At the OFR2 level, a neutral missing Ru atom in RuPdSi4 (R-3m) (24-atom supercell, referenced to the pure elements) (remark: doubtful: it includes the strain energy of another functional's geometry) shows a formation energy of 1.74 eV.
At the DFT-LDA level, a SrZrPd2(110) slab (P4/mmm) (9.6 Å slab) shows a density of states within about 0.2 eV of the Fermi level of 0.707 states/eV per atom.
At the DFT-LDA level, MgCr5Se8 (I-4m2) shows a density of states within about 0.4 eV of the Fermi level of 0.313 states/eV per atom, a spin polarisation near the Fermi level of 97.69 % and a largest spin moment on one atom of 3.567 μB.
At the mTASK level, a substitutional C impurity at the N site (site 7 of 8) in ordered In0.25Ga0.25Al0.5N (P3m1) (1 of 24 replaced) (remark: doubtful) shows a calculated widest gap near the Fermi level of 0.723 eV.
At the r2SCAN+SOC level, a Cu2SnTe3(010) slab (Imm2) (19.3 Å slab) shows a surface energy of 0.30 J/m².
Experimentally, undoped Ca2SnO4 (Pbam) has a band gap of 5.05 eV. At the TPSSh level, a substitutional vanadium impurity at the Sn site in calcium orthostannate (Imma) (1 of 4 replaced) shows a calculated widest gap near the Fermi level of 2.587 eV, a calculated gap between filled and empty levels of 2.587 eV, a net spin moment of the cell of 1 μB and a largest spin moment on one atom of 0.976 μB.
At the SCAN+rVV10 level, a CdHg2STe2(100) slab (Imm2) (4.5 Å slab) shows an ionization potential of 5.23 eV.
According to HSE06 hybrid DFT, neutral Li in an interstitial position in MgHfTi2O7 (C2) (33-atom supercell, referenced to the pure elements) has a formation energy of -0.53 eV.
At the DFT (PBEsol) level, a neutral missing Pt atom (site 4 of 5) in VMoPt14 (P4/mmm) (supercell size: 32 atoms) shows a density of states within about 0.4 eV of the Fermi level of 0.998 states/eV per atom, a net spin moment of the cell of 0.000 μB and a largest spin moment on one atom of 0.000 μB.
At the PET-OMat-S (machine-learned potential) level, an ordered Zr2Ge0.5Si0.5(101) slab (P4/mcc) (6.2 Å slab) shows a surface energy of 1.77 J/m².
At the PET-OMAD-S (machine-learned potential) level, a neutral N vacancy (site 2 of 3) in Hf6NbC4N3 (Cm) (42-atom cell, from the pure elements) shows a formation energy of 2.49 eV.
According to r2SCAN+rVV10, Ag substituting for Mn (next to 3 Br and 3 Cl) in Mn2Cl2BrI (Cm) (1 in 8) has a lattice constant a of 6.758 Å, a lattice constant b of 3.786 Å, a lattice constant c of 12.42 Å, a mean distance from the doped site to its 6 nearest neighbours of 2.741 Å and a change in volume per atom of -0.465 %.
According to DFT (PBEsol), SrZnSn (P63/mmc) has a density of states within about 0.4 eV of the Fermi level of 0.284 states/eV per atom.
At the BEEF-vdW level, selenium dioxide (P2_12_12_1) shows a calculated widest gap near the Fermi level of 3.599 eV and a calculated gap between filled and empty levels of 3.599 eV.
At the WC level, a substitutional Pb impurity at the In site in Ag3In (C2/m) (1 of 8 replaced) (remark: doubtful: it includes the strain energy of another functional's geometry) shows a substitution energy of 0.75 eV.
According to r2SCAN+SOC, the (10-10) surface of Ti3Mo3Ge2Si (P-62m) (18.1 Å film) has a work function of 4.22 eV.
According to DFT (PBEsol), a neutral Te-on-Sn antisite defect in ordered Sn0.5Ge0.5Se0.5Te0.5 (R3m) (supercell size: 28 atoms) (remark: doubtful) has a net spin moment of the cell of 0.402 μB and a largest spin moment on one atom of 0.081 μB.
As measured, bulk InGaS3 (P61) has a band gap of 2.73 eV (imaging spectroscopic ellipsometry). According to HSE06+D3(BJ), a sheet of InGaS3 (Cmc2_1) (layer count 1) has a calculated smallest direct gap of 3.219 eV.
At the DFT (PBEsol) level, TiCo2Al5 (I4/mmm) shows a density of states within about 0.4 eV of the Fermi level of 0.497 states/eV per atom.
At the r2SCAN-L level, a substitutional Rh impurity at the Co site (site 2 of 3) in Y2FeCo3Si4 (P-4m2) (1 of 12 replaced) shows a density of states within about 0.4 eV of the Fermi level of 0.555 states/eV per atom.
At the SCAN+rVV10 level, a neutral missing Sb atom (site 3 of 3) in Ga2B4As3Sb3 (P3m1) (supercell size: 36 atoms) shows a calculated gap between filled and empty levels of 0.000 eV.
At the HSE06 hybrid DFT level, a substitutional Al impurity at the Ge site (site 3 of 10) in Ge10Si5C (Pm) (1 of 20 replaced) shows a substitution energy of 0.01 eV.
At the r2SCAN meta-GGA level, TiMnFe2Ir2Al2 (P-4m2) (remark: doubtful) shows a lattice constant a of 4.272 Å and a lattice constant c of 5.948 Å.
At the r2SCAN meta-GGA level, a PdAu2Zn6(100) slab (C2/m) (12.5 Å slab) shows a density of states within about 0.2 eV of the Fermi level of 0.315 states/eV per atom.
According to optB88-vdW, a substitutional Ag impurity at the Mg site in Mg2ScPd2 (P-3m1) (1 of 12 replaced) (remark: doubtful: it includes the strain energy of another functional's geometry) has a substitution energy of 0.50 eV.
At the rev-vdW-DF2 level, a substitutional As impurity at the P site in a sheet of NaAlP2Se6 (As doping level: 25%) shows an electron affinity of 4.33 eV.
At the PET-OMat-S (machine-learned potential) level, a Sc3HfC2Sb2(11-20) slab (P3m1) (5.1 Å slab) shows a surface energy of 1.49 J/m².
At the DFT (PBEsol) level, a CaLa4N4(100) slab (I4/m) (8.2 Å slab) shows a density of states within about 0.2 eV of the Fermi level of 0.437 states/eV per atom.
As measured, undoped LuVO4 (I41/amd) has a band gap of 3.87 eV (luminescence excitation spectra). At the r2SCANh+SOC level, a substitutional Se impurity at the O site in scheelite-type lutetium orthovanadate (Se doping level: 3.12%) shows a calculated widest gap near the Fermi level of 2.215 eV and a calculated gap between filled and empty levels of 2.215 eV.
According to r2SCAN meta-GGA, TiHg2Cd (P4/mmm) has a density of states within about 0.4 eV of the Fermi level of 0.576 states/eV per atom, a spin polarisation near the Fermi level of -6.77 % and a largest spin moment on one atom of 1.379 μB.
At the DFT (PBEsol) level, NaMg2AlSe4 (I-42m) shows a bulk modulus of 39 GPa.
At the rVV10 level, a neutral missing In atom in ordered In0.25Ga0.75Se (Pmm2) (32-atom supercell, referenced to the pure elements) shows a formation energy of 1.93 eV.